SevenNet-l3i5 (machine-learned potential) gives rhombohedral Al2 Ni1 Ru4 Ta1 (R3̄m) a volume per atom of 14 Å^3/atom.
PET-OMAD-S (machine-learned potential) predicts that triclinic Cu2 Hg1 S2 Se1 Si1 Te1 (P1) has a lowest zone-centre optic mode frequency (negative when imaginary) of 35.56 1/cm.
MACE-MPA-0 (machine-learned potential) gives hexagonal Al6 Ge2 Mn1 (P6̄2m) (on the lattice of MnAl6Si2) an elastic tensor component C44 of 40.78 GPa, a VRH Poisson's ratio of 0.376, a longitudinal sound speed in the polycrystalline material of 5.951 km/s, a vt (polycrystal) of 2.650 km/s and a Debye characteristic temperature from elastic data of 361.2 K.
r2SCAN+D3(BJ) gives trigonal Bi2 Sb1 Te3 (P3̄m1) (-4.5% uniaxial strain along [0001]) (remark: doubtful) an energy relative to the unstrained structure of 6.369 meV/atom.
DFT-LDA predicts that trigonal Re1 Se2 Te4 W2 (P3m1) has a D(E) averaged from about 0.2 eV below to about 0.2 eV above EF of 0.238 states/eV per atom.
r²SCAN predicts that Cr4Zn2CAs (P-3m1) (remark: doubtful) has an elastic tensor component C44 of 57.74 GPa, a VRH Poisson's ratio of 0.261, a longitudinal sound speed in the polycrystalline material of 4.758 km/s, a vt (polycrystal) of 2.707 km/s and a Debye characteristic temperature from elastic data of 374.7 K.
GGA-PBEsol gives hexagonal La2 Pd1 Sb2 (P6₃/mmc) (at 1.5 GPa) a computed VBM–CBM gap of 0.0 eV.
PBEsol+DMFT gives 2H-CuAlO₂ (+1% biaxial strain in the (10-10) plane) a largest long-lived d-shell local moment in the paramagnetic state of 0.006 Bohr magnetons and a largest instantaneous d-shell moment m_inst of 0.357 Bohr magnetons.
GGA-PBEsol predicts that cubic Co2 Fe1 Ga1 (Fm3̄m) (-1.6% biaxial strain in the (001) plane) has a volume per atom of 11 Å^3/atom. In the lab, unstrained Co2 Fe1 Ga1 (Fm-3m) shows a volume of 11.80 Å³/atom (diffraction).
HSE gives tetragonal ordered Sr₀.₈Ba₀.₂S (I4/mmm) a computed VBM–CBM gap of 3.3 eV.
revTPSS predicts that trigonal Hg1 S5 Se1 Zn5 (P3m1) (-2.4% uniaxial strain along [0001]) has an absorption edge at α = 10 μm⁻¹ of 3.214 eV, a reflectance at 589 nm of 22.08 %, an optical constant n at 589 nm of 2.762, a 589 nm extinction coefficient of 0.161, an optical constant n at 193 nm of 2.430 and a 193 nm extinction coefficient of 1.839.
r²SCAN gives orthorhombic Na2 Se3 Si1 (Cmc2₁) (remark: doubtful) a CBM effective mass of 0.76 m₀.
AM05 gives tetragonal Cd1 Pb1 Se4 Sn2 (I4/mmm) a formation energy from the elements of -0.5 eV atom⁻¹.
HSE gives CaPt2ZnSi (P4/nmm) a formation energy from the elements of -1.0 eV atom⁻¹.
GGA-PBEsol gives trigonal Ni2 Rh7 (P3̄1m) a magnetic moment per atom of 0.0 μ_B/atom.
PET-MAD-S 1.6 (machine-learned potential) gives trigonal Cd3 S1 Se3 Zn1 (P3m1) a volume per atom of 26 Å^3/atom.